- NiCo₃Si₈ (space group P1̄): DFT-PBEsol electronic DOS in a window of about ±0.4 eV centered on the Fermi energy 0.262 states/eV per atom
- PbCdSSe (space group R3m), (11-20) surface, 4.2 Å film: DFT-PBE avg. NN distance rNN 2.557 Å, extent of the slab's atomic coordinates along the surface normal 1.982 Å, shortest interatomic distance 2.449 Å
- orpiment (As₂S₃), 2D sheet, 1-layer-thick film: r²SCAN+D3(BJ) heat of formation -0.14 eV per atom
- WMo2 (space group Fmmm), (001) surface, 20.0 Å film: DFT-PBEsol WF 4.66 eV
- LiAsSe₂ (space group C2/m): DFT-PBEsol unit-cell edge length a 7.696 Å, unit-cell edge length b 7.681 Å, c-axis lattice parameter 5.569 Å, D_calc 4.847 g/cc, avg. NN distance rNN 2.489 Å, conventional unit cell angle β 93.33 degrees
- CrB-type CaSi: optB88-vdW (remark: doubtful: it includes the strain energy of another functional's geometry) heat of formation -0.59 eV per atom; vs experiment: formation enthalpy = -0.5141 eV/atom (powder, 298 K, Knudsen effusion mass spectrometry and microbalance)
- Lu3Pt3In2Sn (space group Amm2): PET-OMAD-S (machine-learned potential) elastic Debye temperature θD 215.8 K
- MoW₂NbSe₈ (space group Pmm2), Cl dopant on a Se site (Cl_Se) (site 1 of 4), sublattice concentration 1/16: r²SCAN+D3(BJ) substitution energy 0.42 eV
- Mo₃WN₄ (space group P3̄m1): DFT-r2SCAN electronic DOS in a window of about ±0.4 eV centered on the Fermi energy 0.387 states/eV per atom
- FeB-type HfSi (010) (space group Pnma), slab thickness = 7.6 Å: DFT-PBE avg. NN distance rNN 2.545 Å, extent of the slab's atomic coordinates along the surface normal 5.835 Å, shortest interatomic distance 2.414 Å
- CaAg (space group Cmcm), neutral Ca interstitial, 24-atom cell: DFT-PBE electronic DOS in a window of about ±0.4 eV centered on the Fermi energy 0.585 states/eV per atom
- MoWSSe₃ (space group P3m1), Sb dopant on a Se site (Sb_Se) (site 2 of 3), sublattice concentration 1/12: PET-OMat-S+D3(BJ) (machine-learned potential) substitution energy 1.60 eV